DFT results

Formula; Symmetry; System; Method; Remark; Result; measured
monoclinic ZrSi3O8; #5; -; PBE; -; volume 16.7 Å^3/atom; -
orthorhombic gallium dichloride (GaCl2); #52; ε_biax = +3% in the (001) plane; PBEsol; doubtful; "cell parameter along the c axis 9.380 angstrom; lattice strain Δd/d_0 of the (001) planes -1.222 %"; GaCl2 (Pnna): a = 7.223, b = 9.721, c = 9.542 Å (diffraction, on the paper's own axes)
orthorhombic TaNiSi2; #25; -; PBEsol; -; formation energy per atom -0.36 eV/atom; -
Ga8P7As; F-43m; -; HSE06@PBE; -; calculated E_gap 2.14 eV; -
AuZn3; Pm-3m; on the lattice of AuCu3; PBEsol; -; compression modulus 227 GPa; -
orthorhombic NaCdHBr2; #47; at a pressure of 5 GPa; HSE06@PBE; -; calculated lowest direct bandgap 3.535 eV; -
tetragonal Sr2TiNbO6; #123; -; PET-OMat-S (machine-learned potential); -; volume 13.0 Å^3/atom; -
cubic perovskite lead metastannate; -; -; HSEsol; -; calculated E_gap 2.56 eV; PbSnO3 (Fd-3m): band gap 2.8 eV (powder, UV-vis diffuse reflectance)
monoclinic Y2C2N4O; #15; ε_biax = +0.5% in the (001) plane; PBE; -; "cell parameter a 12.93 angstrom; unit-cell parameter b 5.945 angstrom; cell parameter along the c axis 5.857 angstrom; mass per unit volume 4.169 g/cm3; mean nearest-neighbor separation 1.588 angstrom; shortest C–neighbor distance in the first coordination shell 1.232 angstrom"; -
monoclinic Sc3In2Al3N8; #8; ε_biax = +2.25% in the (010) plane; PBE; -; "longest In bond length in the first coordination shell 2.422 angstrom; lattice strain Δd/d_0 of the (010) planes -1.918 %"; -
orthorhombic PtAgCuAl; #47; uniaxial [010] strain of -0.5%; EAM (force field); doubtful: it relaxed to a cell whose proportions differ from the given one's by over 8%; volume 14.6 Å^3/atom; -
tetragonal zinc indium sulfide (ZnIn2S4); #82; -; PET-OMAD-S (machine-learned potential); -; "C44 26.44 GPa; isotropic Poisson ratio (VRH) 0.279; v_L (polycrystal) 3.739 km s⁻¹; transverse sound velocity v_t of the polycrystalline aggregate 2.071 km s⁻¹; Debye temperature derived from elastic moduli 240.1 K"; -
monoclinic indium disilicate (In2Si2O7); #12; uniaxial [100] strain of +1.2%; HSE06@PBE; -; calculated E_gap 4.68 eV; -
In2GaAs2Sb; Imm2; -1.5% biaxial strain in the (001) plane; PBE; -; "energy relative to the unstrained structure 3.149 meV/atom; mean in-plane normal stress in the tension-positive convention -1.123 GPa"; -
cubic perovskite sodium magnesium fluoride; -; -; PBEsol; -; calculated E_gap 6.00 eV; -
orthorhombic Fe2PtNi; #47; ε_biax = +1% in the (001) plane; LDA; -; net spin moment 1.56 Bohr magnetons per atom; -
tetragonal Sr3Ti2NbO9; #123; -; PBE; -; formation energy per atom -3.06 eV/atom; -
hexagonal Zr5Bi3Sb; #193; -; MACE-MPA-0 (machine-learned potential); -; min. optical phonon freq. at Γ (imag. as negative) 50.79 1/cm; -
Hf2ZrNbO8; Pmm2; -1.2% biaxial strain in the (010) plane; PBE; -; volume 11.0 Å^3/atom; -
zinc-blende SiGe; F-43m; at 2 GPa; PET-OMat-S (machine-learned potential); -; volume 21.4 Å^3/atom; -
In2ScAlN4; Cm; +2% uniaxial strain along [100]; r²SCAN; doubtful; hole effective mass m_h* harmonically averaged over directions 1.665 m₀; -
Re5As4; I4/m; -; PBE; -; formation energy per atom 0.12 eV/atom; -
cubic lithium hydride (LiH); #225; -; r²SCAN; -; volume 8.0 Å^3/atom; volume 8.45 Å³/atom (diffraction)
rhombohedral La2FeScO6; #148; [0001] axis strained by +3%, remaining dimensions unchanged; PBE; doubtful: the cells may be in different spin or electronic states, so their differences needn't come from the stated change; "average DOS within approximately ±0.2 eV of the Fermi level 0.832 states/eV per atom; spin polarisation of the electronic states near the Fermi level -17.20 %; largest atomic spin magnetic moment 2.259 μB; energy relative to the unstrained structure 34.67 meV/atom; stress along the uniaxial loading direction (positive for tension) 4.353 GPa"; -
monoclinic HgZn5Te6; #8; ε_biax = -3% in the (100) plane; r²SCAN; -; "longest Te bond length in the first coordination shell 2.787 angstrom; lattice strain Δd/d_0 of the (100) planes 1.933 %"; -
trigonal TiSi2C2Sn; #156; -; rev-vdW-DF2; -; formation energy per atom 0.09 eV/atom; -
orthorhombic Sr2BiTaO6; #25; -; PBE0; -; calculated E_gap 3.37 eV; -
rock-salt LaSb; Fm-3m; +1.5% biaxial strain in the (001) plane, other dimensions held; r²SCAN; -; "energy relative to the unstrained structure 6.965 meV/atom; mean in-plane normal stress in the tension-positive convention 2.021 GPa"; -
orthorhombic Ti2Ta2Ru5Al; #38; uniaxial [001] strain of -2%; PBEsol; -; volume 14.4 Å^3/atom; -
trigonal Zr4Ge3Sn; #156; -; PET-MAD-S 1.6 (machine-learned potential); -; min. optical phonon freq. at Γ (imag. as negative) 43.56 1/cm; -
β-silicon nitride; #176; P63 starting geometry; PBE; -; energy relative to the P31c phase -0.02 meV/atom; -
perovskite rubidium manganese fluoride; #221; ε_biax = -4.5% in the (001) plane; PBEsol; -; "largest atomic spin magnetic moment 4.343 μB; mean in-plane normal stress in the tension-positive convention -7.687 GPa"; -